Simulation summary

Q: What does r²SCAN give for NaB2VO6 (Pmn21, No. 31)?
A: The net magnetic moment μ is 0.00 μB/atom.

Task: estimate the GGA-PBE result for Nb3Cr3Ga2 intermetallic (Pmm2, No. 25).
Answer: mass per unit volume 7.954 g/cm^3, ⟨dNN⟩ 2.458 angstrom, a 4.903 angstrom, unit-cell edge length b 5.034 angstrom, length of lattice vector c 4.857 angstrom and mean distance d_avg of the 14 nearest atoms from the Nb site 2.861 angstrom

Q: What does r²SCAN give for L12 MnZn3 (Pm-3m, No. 221) (with the lattice vectors of TiZn3)?
A: The net magnetic moment μ is 0.85 μB/atom.

Task: estimate the GGA-PBEsol result for RuCoPtAg (Pmmm) (at 4.5 GPa).
Answer: average DOS within approximately ±0.2 eV of the Fermi level 1.513 states/eV per atom, average vF 2.594 10⁵ m/s, DOS spin polarization near EF -22.04 % and highest spin moment of any atom 1.605 μ_B

Task: estimate the HSE06 result for InAlO3 (indium aluminum oxide) (R3c, No. 161).
Answer: computed E_gap 3.87 eV

Q: What does PET-OMat-S (machine-learned potential) give for TiNbAl2 intermetallic (P4/mmm, No. 123) (remark: without LO-TO splitting)?
A: The top zone-centre optical mode is 299 cm-1.

Q: What does GGA-PBE give for Cu4In7Sb (copper indium antimonide) (R3m, No. 160)?
A: The average DOS within approximately ±0.4 eV of the Fermi level is 0.355 states/eV per atom.

Q: What does GGA-PBEsol give for MnFeNi2 (Cmmm) (+1.2% biaxial strain in the (100) plane)?
A: The net magnetic moment μ is 0.00 μB/atom.

Task: estimate the PET-OMAD-S (machine-learned potential) result for AlVC2 (aluminum vanadium carbide) (P3m1, No. 156).
Answer: compression modulus 188 GPa

Task: estimate the PBE+D3(BJ) result for a nanosheet of Sb4S3SeTe2 (uniaxial strain of +1.2% in the sheet plane, transverse to the shortest primitive vector) (remark: doubtful).
Answer: conduction band minimum below the vacuum level 4.49 eV

Task: estimate the GGA-PBEsol result for WMo7N8 (P3m1).
Answer: compression modulus 370 GPa

Q: What does PBE0@PBE give for a nanosheet of HfZrAs2I2 (remark: doubtful)?
A: The conduction band minimum below the vacuum level is 2.93 eV.

Task: estimate the HSE06@PBE result for GeSi2N4 (Pm, No. 6).
Answer: computed E_gap 4.86 eV

Q: What does GGA-PBE give for TaNb2C3 (tantalum niobium carbide) (I4/mmm, No. 139)?
A: The mass per unit volume is 9.904 g/cm^3, the ⟨dNN⟩ is 2.227 angstrom, the a is 3.168 angstrom, the length of lattice vector c is 13.46 angstrom and the mean distance d_avg of the 6 nearest atoms from the C site is 2.241 angstrom.

Task: estimate the LDA result for CuBS2 (I-42d, No. 122) (+1% isotropic strain within the (001) plane).
Answer: cell volume per atom 13.6 Å³ per atom

Task: estimate the GGA-PBE result for W4Mn2B (Fd-3m).
Answer: net magnetic moment μ 0.39 μB/atom

Q: What does LDA give for CrPtS4 (chromium platinum sulfide) (P2/m, No. 10) (remark: doubtful: it includes the strain energy of another functional's geometry)?
A: The E_form is -0.60 eV per atom.

Task: estimate the rev-vdW-DF2 result for Mo2SeTe3 (P-6m2) (-2% biaxial strain in the (0001) plane).
Answer: average in-plane stress (tensile positive) -3.544 GPa

Q: What does r²SCAN give for B5AlN6 (R3, No. 146)?
A: The computed minimum vertical band gap is 6.211 eV.

Task: estimate the GGA-PBE result for HfTiV2O8 (hafnium titanium vanadium oxide) (P2, No. 3) (+1.6% isotropic strain within the (001) plane).
Answer: cell volume per atom 12.1 Å³ per atom

Q: What does GGA-PBEsol give for CdBiS2Cl (Pnma) (-3% biaxial strain in the (100) plane)?
A: The longest Cl bond length in the first coordination shell is 2.638 angstrom and the (100) out-of-plane strain is 3.871 %.

Q: What does GGA-PBE give for Li2TaNbS6 (lithium tantalum niobium sulfide) (R3, No. 146)?
A: The computed E_gap is 0.86 eV.

Q: What does r²SCAN give for GeSb2Se4 (R-3m) (remark: doubtful: it includes the strain energy of another functional's geometry)?
A: The E − E(I-4m2) is 157.7 meV per atom.

Q: What does PBEsol+U give for Pb2TiSnO6 (P4/mmm)?
A: The cell volume per atom is 12.9 Å³ per atom.

Q: What does GGA-PBE give for V2MnFe intermetallic (P4/mmm, No. 123)?
A: The net magnetic moment μ is 0.15 μB/atom.

Q: What does PET-OMat-S (machine-learned potential) give for TaSiC2 (R3m, No. 160)?
A: The lowest optical-branch frequency at the BZ center (negative for an imaginary mode) is 142.8 cm-1.

Q: What does GFN1-xTB (tight binding) give for Si2CGe (P-6m2, No. 187) (at 3 GPa)?
A: The computed E_gap is 0.00 eV.

Q: What does GGA-PBE give for Ag4VO4 (silver vanadium oxide) (I-4, No. 82) (remark: doubtful)?
A: The average DOS within approximately ±0.2 eV of the Fermi level is 0.208 states/eV per atom.

Q: What does LDA give for cubic HfO2 (remark: doubtful: it includes the strain energy of another functional's geometry)?
A: The E − E(Pca21) is 36.21 meV per atom.

Q: What does r²SCAN give for ZrTa3C4 (C2/m) (+1% biaxial strain in the (001) plane)?
A: The a is 10.20 angstrom, the unit-cell edge length b is 4.571 angstrom, the length of lattice vector c is 9.046 angstrom, the mass per unit volume is 12.07 g/cm^3, the ⟨dNN⟩ is 2.242 angstrom and the d_min(C–first shell) is 2.219 angstrom.

Q: What does r²SCAN give for Zn4S3Se (Pm) (+0.75% uniaxial strain along [001])?
A: The cell volume per atom is 20.4 Å³ per atom.

Task: estimate the LDA result for face-centered cubic Pt.
Answer: compression modulus 307 GPa
When Pt (Fm-3m) is measured, the bulk modulus is 278 GPa.